DFT results

delafossite CuAlO2 in R-3m, #166 was studied in HSEsol, where its cell length a equals 2.834 Å and its unit-cell edge length c equals 16.792 Å. When it is measured, a = 2.87, c = 16.98 Å (CsCl2I type).
Within LDA, BaV2O5(SeO3) in Pnma, #62 is found to have a cell length a of 13.581 Å, a unit-cell edge length b of 5.303 Å and a unit-cell edge length c of 8.723 Å. In experiments on it, a = 13.929, b = 5.379, c = 8.985 Å (296 K, diffraction, on the paper's own axes).
Within B3LYP, La2O2Te in I4/mmm, #139 is found to have a cell length a of 4.170 Å and a unit-cell edge length c of 13.397 Å. In experiments on it, a = 4.119, c = 13.085 Å (powder X-ray diffraction).
Within vdW-DF2, fcc Cs is found to have a cell length a of 7.570 Å.
cubic CsSnCl3 was studied in HSE06, where its cell length a equals 5.599 Å. In experiments on it, a = 5.589 Å (powder XRD).
spinel ZnCr2S4 in Fd-3m was studied in PBE+U, where its cell length a equals 10.108 Å. In the lab, ZnCr2S4 (Fd-3m) shows a = 9.983 Å (spinel).
Within r2SCAN+rVV10, filled skutterudite CeFe4P12 in Im-3, #204 is found to have a cell length a of 7.745 Å. Measurements on CeFe4P12 (Im-3) find a = 7.786 Å (filled skutterudite, cubic, single crystal, 150 K, synchrotron X-ray azimuthal scan of 002 reflection at 7161.2 eV).
β-SrCN2 in R-3m, #166 was studied in AM05, where its cell length a equals 3.972 Å and its unit-cell edge length c equals 15.053 Å. When it is measured, a = 3.973, c = 15.028 Å (293 K, diffraction).
Within PBEsol, 1T-FeI2 is found to have a cell length a of 3.902 Å and a unit-cell edge length c of 6.702 Å. Experiment gives it a = 4.04, c = 6.75 Å (CdI2 type).
KH3Se2O6 in Pbcn, #60 was studied in optB86b-vdW, where its cell length a equals 15.986 Å, its unit-cell edge length b equals 6.163 Å and its unit-cell edge length c equals 6.304 Å.
Within vdW-DF-cx, hcp Ho is found to have a cell length a of 3.531 Å and a unit-cell edge length c of 5.494 Å. In the lab, it shows a = 3.58, c = 5.62 Å (hexagonal).
P2Se5 in P21/c, #14 was studied in HSE06, where its cell length a equals 7.198 Å, its unit-cell edge length b equals 22.371 Å, its unit-cell edge length c equals 6.329 Å and its interaxial angle β equals 115.12 °.
LiV3O8 in P21/m, #11 was studied in PBE+U, where its cell length a equals 6.866 Å, its unit-cell edge length b equals 3.588 Å, its unit-cell edge length c equals 11.909 Å and its interaxial angle β equals 104.90 °.
LiLuF4 in I41/a was studied in PBE, where its cell length a equals 5.189 Å and its unit-cell edge length c equals 10.652 Å. When it is measured, a = 5.123, c = 10.52 Å (single crystal).
Within PBEsol, jeppeite (K2Ti6O13) in C2/m, #12 is found to have a cell length a of 15.566 Å, a unit-cell edge length b of 3.780 Å, a unit-cell edge length c of 9.106 Å and an interaxial angle β of 99.77 °.
spinel CuRh2S4 was studied in AM05, where its cell length a equals 9.725 Å. When CuRh2S4 (Fd-3m) is measured, a = 9.72 Å (spinel).
Within MS2, Sb2O5 in C2/c is found to have a cell length a of 12.725 Å, a unit-cell edge length b of 4.833 Å, a unit-cell edge length c of 5.475 Å and an interaxial angle β of 103.65 °. Experiment gives it a = 12.65, b = 4.78, c = 5.42 Å (powder, X-ray diffraction, on the paper's own axes).
BaMn2P2 in I4/mmm, #139 was studied in optB86b-vdW, where its cell length a equals 3.772 Å and its unit-cell edge length c equals 12.738 Å. When it is measured, a = 4.038, c = 13.065 Å (ThCr2Si2-type tetragonal, 300 K, powder XRD).
Within r2SCAN, ZrCl4 in P2/c is found to have a cell length a of 6.501 Å, a unit-cell edge length b of 7.579 Å, a unit-cell edge length c of 6.292 Å and an interaxial angle β of 108.30 °. In experiments on it, a = 6.361, b = 7.407, c = 6.256 Å (X-ray diffraction, on the paper's own axes).
Within optB86b-vdW, Th7Rh3 in P63mc, #186 is found to have a cell length a of 9.968 Å and a unit-cell edge length c of 6.244 Å. Experimentally, it has a = 10.02 Å (D10_2).
Within RPBE, TmPt2 in Fd-3m, #227 is found to have a cell length a of 7.697 Å. Experimentally, it has a = 7.556 Å (diffraction).
Within LDA, α-InCl in P213 is found to have a cell length a of 11.819 Å. Measurements on it find a = 12.37 Å (cubic).
Within rev-vdW-DF2, RbPb2Br5 in I4/mcm, #140 is found to have a cell length a of 8.441 Å and a unit-cell edge length c of 14.389 Å. In experiments on it, a = 8.43, c = 14.5 Å (K3_4).
Within revPBE, BaV2O6·H2O in P212121 (remark: it relaxed far from the starting structure) is found to have a cell length a of 7.576 Å, a unit-cell edge length b of 9.200 Å and a unit-cell edge length c of 10.887 Å.
FeSi2 in Cmce was studied in vdW-DF2, where its cell length a equals 10.126 Å, its unit-cell edge length b equals 7.887 Å and its unit-cell edge length c equals 7.978 Å. In the lab, it shows a = 9.877, b = 7.814, c = 7.83 Å (beta, orthorhombic, Cmce setting, powder XRD, on the paper's own axes).
Within HSEsol, Li2SO4·H2O in P21 is found to have a cell length a of 5.444 Å, a unit-cell edge length b of 4.790 Å, a unit-cell edge length c of 8.117 Å and an interaxial angle β of 107.03 °. In experiments on it, a = 5.455, b = 4.869, c = 8.176 Å (diffraction, on the paper's own axes).
CaGeO3 perovskite in Pnma, #62 was studied in PBE+D3, where its cell length a equals 5.332 Å, its unit-cell edge length b equals 7.493 Å and its unit-cell edge length c equals 5.286 Å. In experiments on it, a = 5.261, b = 5.27, c = 7.447 Å (orthorhombic GdFeO3-type perovskite, single crystal, 300 K, Pbnm setting, single-crystal X-ray diffraction, on the paper's own axes).
hexagonal close-packed Lu was studied in revPBE, where its cell length a equals 3.543 Å and its unit-cell edge length c equals 5.531 Å. In the lab, Lu (P63/mmc) shows a = 3.505, c = 5.549 Å (α, hP2, 298 K).
Within B3LYP, barite-type BaCrO4 is found to have a cell length a of 9.146 Å, a unit-cell edge length b of 5.727 Å and a unit-cell edge length c of 7.436 Å. Experimentally, it has a = 9.117, b = 5.526, c = 7.335 Å (powder X-ray diffraction at ambient conditions, on the paper's own axes).
PbCu2O2 in C2/c was studied in r2SCAN+rVV10, where its cell length a equals 8.066 Å, its unit-cell edge length b equals 8.228 Å, its unit-cell edge length c equals 6.022 Å and its interaxial angle β equals 132.93 °. When PbCu2O2 (C2/c) is measured, a = 8.223, b = 8.289, c = 6.015 Å (diffraction, on the paper's own axes).
wurtzite CdSe in P63mc was studied in MS2, where its cell length a equals 4.322 Å and its unit-cell edge length c equals 7.049 Å. When it is measured, a = 4.3 Å (hexagonal, point group 6mm, single crystal).
Within SCAN, α-BaZn2As2 is found to have a cell length a of 10.000 Å, a unit-cell edge length b of 4.235 Å and a unit-cell edge length c of 10.836 Å. In experiments on it, a = 10.01, b = 4.246, c = 10.91 Å (diffraction, on the paper's own axes).